Simulation summary

formula & symmetry & system & method & volume [Å³ per atom] & measured \\
\hline
CuNb2Se6 & C2/m & - & r²SCAN+rVV10 & 22.1 & - \\
Mg4ZnS5 & R3m & +0.75% uniaxial strain along [11-20] & SevenNet-l3i5 (machine-learned potential) & 22.6 & - \\
rhombohedral Ba₃Sc₄O₉ & R3̄ & -1% isotropic strain within the (0001) plane & rigid-ion Morse (force field) & 14.4 & - \\
monoclinic ordered Sn₀.₃₇₅Ge₀.₄₃₇₅Si₀.₁₈₇₅ & Pm & - & SevenNet-l3i5 (machine-learned potential) & 27.2 & - \\
tetragonal TiRh & - & under uniaxial strain of +3% in the [001] direction & PET-MAD-S 1.6 (machine-learned potential) & 14.9 & unstrained TiRh (P4/mmm): volume = 14.60 Å³/atom (diffraction) \\
triclinic C₈H₆N₂O₂Te₄ & P1̄ & - & rVV10 & 14.6 & - \\
platinum & - & under uniaxial strain of -2.4% in the [001] direction & BLYP & 16.5 & unstrained Pt (Fm-3m): volume = 15.08 Å³/atom (diffraction) \\
tetragonal Au₄Li₄Ge & I4/mmm & - & HSE12s & 16.5 & - \\
orthorhombic HfTi₂Ga₄ & Immm & external pressure of 4 GPa & HISS & 15.8 & - \\
tetragonal Ca₂SnMg₂Se₅ & I4mm & - & PBEsol & 23.8 & - \\
Sc2V2AsP3O16 & Cm & spins ferromagnetic & PBEsol & 11.4 & - \\
tetragonal Cr₂FePtNi₂ & P4mm & - & PBEsol & 11.6 & - \\